CsInMo2O8 (cesium indium molybdenum oxide) [P-3m1] was studied in r2SCAN shifted to the HSE06 gap, where its n∞ equals 1.78, its electronic contribution to the dielectric constant equals 3.15, its RI at 589 nm equals 1.81, its long-wavelength refractive-index anisotropy equals 0.031, its double refraction for 589 nm light equals 0.033 and its Abbe's number equals 33.
FeVO3 [P21/c] was studied in r2SCAN+U shifted to the HSE06 gap, where its n∞ equals 2.43, its electronic contribution to the dielectric constant equals 5.90, its RI at 589 nm equals 2.97, its long-wavelength refractive-index anisotropy equals 0.366, its double refraction for 589 nm light equals 0.822 and its absorption threshold for vertical transitions at α = 1 μm⁻¹ equals 2.04 eV.
NaSi2O4(OH)·H2O [Fdd2] was studied in r2SCAN shifted to the HSE06 gap, where its n∞ equals 1.50, its electronic contribution to the dielectric constant equals 2.24, its RI at 589 nm equals 1.51, its long-wavelength refractive-index anisotropy equals 0.023, its double refraction for 589 nm light equals 0.023 and its Abbe's number equals 82. In the lab, it shows a refractive index of 1.494 (at 589 nm, least principal value).
Within r2SCAN+rVV10 shifted to the HSE06 gap, C14H14CdCl2N2O [P-1] is found to have a n∞ of 1.87, an electronic contribution to the dielectric constant of 3.51, a RI at 589 nm of 2.02, a long-wavelength refractive-index anisotropy of 0.563, a double refraction for 589 nm light of 0.850 and an absorption threshold for vertical transitions at α = 1 μm⁻¹ of 2.82 eV.
Within r2SCAN+rVV10 shifted to the HSE06 gap, Sr2ZnSbP [Cmc21] is found to have a n∞ of 2.93, an electronic contribution to the dielectric constant of 8.58, a RI at 589 nm of 3.71, a long-wavelength refractive-index anisotropy of 0.242, a double refraction for 589 nm light of 0.486 and an absorption threshold for vertical transitions at α = 1 μm⁻¹ of 1.96 eV.
Within r2SCAN+U shifted to the HSE06 gap, LaMn2CmO6 [Pmc21] is found to have a n∞ of 2.38, an electronic contribution to the dielectric constant of 5.64, a RI at 589 nm of 2.61, a long-wavelength refractive-index anisotropy of 0.123, a double refraction for 589 nm light of 0.249 and an absorption threshold for vertical transitions at α = 1 μm⁻¹ of 2.43 eV.
AgGeTe3 [Cc] was studied in r2SCAN+rVV10 shifted to the HSE06 gap, where its n∞ equals 3.60, its electronic contribution to the dielectric constant equals 13.0, its RI at 589 nm equals 4.19, its long-wavelength refractive-index anisotropy equals 0.591, its double refraction for 589 nm light equals 0.385 and its absorption threshold for vertical transitions at α = 1 μm⁻¹ equals 1.40 eV.
Within r2SCAN shifted to the HSE06 gap, lithium antimony hexafluoride [R-3] is found to have a n∞ of 1.43, an electronic contribution to the dielectric constant of 2.04, a RI at 589 nm of 1.43, a long-wavelength refractive-index anisotropy of 0.001, a double refraction for 589 nm light of 0.001 and an Abbe's number of 90.
Within r2SCAN shifted to the HSE06 gap, K3AcNb2O8 [P-3m1] is found to have a n∞ of 1.76, an electronic contribution to the dielectric constant of 3.08, a RI at 589 nm of 1.78, a long-wavelength refractive-index anisotropy of 0.066, a double refraction for 589 nm light of 0.070 and an Abbe's number of 38.
Within r2SCAN shifted to the HSE06 gap, TcP2O7 [P21] is found to have a n∞ of 1.77, an electronic contribution to the dielectric constant of 3.15, a RI at 589 nm of 1.81, a long-wavelength refractive-index anisotropy of 0.060, a double refraction for 589 nm light of 0.068 and an Abbe's number of 26.
Within r2SCAN shifted to the HSE06 gap, Ba3ZnNb2O9 [P-3m1] is found to have a n∞ of 2.13, an electronic contribution to the dielectric constant of 4.54, a RI at 589 nm of 2.19, a long-wavelength refractive-index anisotropy of 0.019, a double refraction for 589 nm light of 0.022 and an Abbe's number of 29.
Tl2YScTe4 (thallium yttrium scandium telluride) [P2/m] was studied in r2SCAN shifted to the HSE06 gap + SOC, where its n∞ equals 3.16, its electronic contribution to the dielectric constant equals 9.97, its RI at 589 nm equals 3.95, its long-wavelength refractive-index anisotropy equals 0.114, its double refraction for 589 nm light equals 0.137 and its absorption threshold for vertical transitions at α = 1 μm⁻¹ equals 1.61 eV.